Q: What does PBEsol give for ScInO3 (scandium indium oxide) [I4/mcm]?
A: The energy of formation is -2.0 eV per atom.

Task: estimate the PBEsol result for In2GeSiO7 [Cm].
Answer: energy of formation -2.0 eV per atom

Task: estimate the SevenNet-l3i5 (machine-learned potential) result for Sc2CaHfO6 (scandium calcium hafnium oxide) [R3].
Answer: energy of formation -3.4 eV per atom

Task: estimate the PBEsol result for intermetallic TiTa2W2Cr [C2/m].
Answer: energy of formation -0.1 eV per atom

Task: estimate the PBE+D3 result for NaBiSe2 (sodium bismuth selenide) [Fd-3m].
Answer: energy of formation -0.8 eV per atom

Task: estimate the LAK result for NaH2Sb3O9 [P-1] (remark: doubtful: it includes the strain energy of another functional's geometry).
Answer: energy of formation -1.5 eV per atom

Task: estimate the r²SCAN result for AlGa5N6 (aluminum gallium nitride) [P31m] (remark: doubtful: it includes the strain energy of another functional's geometry).
Answer: energy of formation -0.8 eV per atom

Q: What does LDA give for NbO2 [Fm-3m]?
A: The energy of formation is -2.8 eV per atom.
Experimentally, NbO2 (I41/a) has a formation enthalpy of -796 kJ/mol, or -2.75 eV/atom (298 K, thermochemical tables).